DFT results

With r²SCAN, we obtain for a neutral missing At atom in thallium(I) astatide (TlAt) in Fm-3m (32 atoms per supercell) (remark: doubtful) a computed largest energy gap near the Fermi level of 1.541 eV.

Calculations on MgZn2O3 in P-3m1 with HSE06 yield a computed largest energy gap near the Fermi level of 3.406 eV and a computed energy gap between occupied and unoccupied states of 3.406 eV. Experiment gives MgZn2O3 (alloy, P63mc) a band gap of 3.99 eV (film, optical transmission).

With HSE06, we obtain for a Se substitutional on S in BaPdS2 in Cmcm (sublattice concentration 1/16) a computed largest energy gap near the Fermi level of 1.327 eV and a computed energy gap between occupied and unoccupied states of 1.327 eV.

With HSE06, we obtain for an Al substitutional on Cd (site 4 of 4) in MgCd2S3 in P3m1 (sublattice concentration 1/12) a computed largest energy gap near the Fermi level of 2.238 eV and a computed energy gap between occupied and unoccupied states of 0.000 eV.